Computed values

We ran SCAN on an atomically thin sheet of ScGeBiTe4 [#160] (1L nanosheet) and found that its calculated smallest direct gap is 0.935 eV.

We ran HSE06 on GeSi3 [#115] and found that its calculated smallest direct gap is 1.170 eV.

When the (11-20) surface of Pb3SnS3Se [R3m] (6.3 Å film) is calculated with HISS+SOC (remark: doubtful: the cell's symmetry or starting geometry may have kept it from a lower structure), the calculated smallest direct gap is 1.119 eV.

We ran HSE06 on the (010) surface of ZnCdMg2Se4 [#8] (8.3 Å thick film) and found that its calculated smallest direct gap is 3.164 eV.

We ran HSE06 on the (11-20) surface of Ca2RaAs2 [#164] (9.7 Å thick film) and found that its calculated smallest direct gap is 1.578 eV.

When an atomically thin sheet of ZnSr2O2I2 [#139] (1L nanosheet) is calculated with PBEsol, the calculated smallest direct gap is 2.816 eV.

When the (110) surface of Ga2SiS [#122] (11.7 Å thick film) is calculated with HSE06, the calculated smallest direct gap is 1.753 eV.

When the (11-20) surface of Sr2TeBr2 [#164] (4.7 Å thick film) is calculated with HSE12, the calculated smallest direct gap is 4.213 eV.

When cadmium metastannate [#11] is calculated with HSE06, the calculated smallest direct gap is 2.490 eV. Measurements on CdSnO3 (Pnma) find a band gap of 3.0 eV (powder).

When Li2KAs [#166] is calculated with MS2, the calculated smallest direct gap is 0.839 eV.

When CaCO3 [P-1] is calculated with HSE06, the calculated smallest direct gap is 7.106 eV.

We ran HSE06+D3 on an atomically thin sheet of SiSbTe3 [#148] (4 ML) and found that its calculated smallest direct gap is 1.202 eV. Measurements on bulk SiSbTe3 (R-3) find a band gap of 0.6 eV (powder, optical absorption edge).

We ran HSE06 on the (010) surface of Ca2CdAsBi [Cmc21] (8.1 Å film) and found that its calculated smallest direct gap is 1.057 eV.

When the (010) surface of strontium sulphite [#11] (7.9 Å thick film) is calculated with HSE06@PBE, the calculated smallest direct gap is 5.661 eV.

When an atomically thin sheet of ZrHf2Se6 [#12] (2 ML) is calculated with HSE06@PBE, the calculated smallest direct gap is 1.488 eV.

When a sheet of Hf4ZrS5Se5 [Cm] (2 layers) is calculated with HSE06+D3, the calculated smallest direct gap is 1.457 eV.